DFT results

orthorhombic GeS, 2D sheet, 4 layers / DFT (r2SCAN) / VBM depth below vacuum 5.07 eV [experimental value: GeS (orthorhombic layered, Pnma): ionisation energy 5.74 eV (XPS)]
Na2O in Fm-3m, (111) surface, 9.6 Å film / DFT (PBE) / VBM depth below vacuum 2.74 eV
tetragonal BaO2 (001), 13.8 Å film / PW91 / VBM depth below vacuum 4.19 eV
Li2ScInO4 in I-4m2, (100) surface, 10.6 Å film / DFT (PBEsol) / VBM depth below vacuum 5.33 eV
BAl2P2As in Imm2, (100) surface, 9.2 Å film / SCAN / VBM depth below vacuum 5.74 eV
Cd3ZnSe2Te2 in Cm, (010) surface, 4.4 Å film / HSE06@PBE / VBM depth below vacuum 6.10 eV
2H-SiC in P63mc, (10-10) surface, 8.0 Å film, hydrogen-capped / PBEsol+D3(BJ) / VBM depth below vacuum 4.95 eV
anatase-type ZrO2 (110) in I41/amd, 7.1 Å film / DFT (PBEsol) / VBM depth below vacuum 5.90 eV